| compound | symmetry | theory | result | observed |
|---|---|---|---|---|
| CsZnGaS3 | #38 | r2SCAN | net magnetic moment 0.0 μB per atom | - |
| Ge2O3 | #148 | r2SCAN+rVV10 | volume 13 Å³ per atom | - |
| potassium peroxydicarbonate | #5 | r2SCAN | net magnetic moment 0.0 μB per atom | - |
| Tl2SrSe2 | #166 | r2SCAN+rVV10 | volume 31 Å³ per atom | - |
| LiGaSi2N4 | Pc | r2SCAN | mean electron effective mass 0.38 electron masses | - |
| PbGeBr2Cl2 | P1 | r2SCAN+rVV10 | static dielectric constant 15 | - |
| SrZnSn2O6 | #146 | HSE06 | net magnetic moment 0.0 μB per atom | - |
| AlB2-type BaGa2 | P6/mmm | phonons alone in r2SCAN, at 300 K | mean free path of electrons at 300 K in r2SCAN 3.8 nm | - |
| YNi2GeP | #107 | r2SCAN | formation energy -0.9 eV per atom | - |
| Ca2Ir3Al9 | #63 | r2SCAN | volume 17 Å³ per atom | volume 16.87 Å³/atom (293 K, diffraction) |
| KNb6S8 | #147 | r2SCAN+rVV10 | formation energy -1.4 eV per atom | - |
| Be4IBrF6 | #8 | PBE | volume 19 Å³ per atom | - |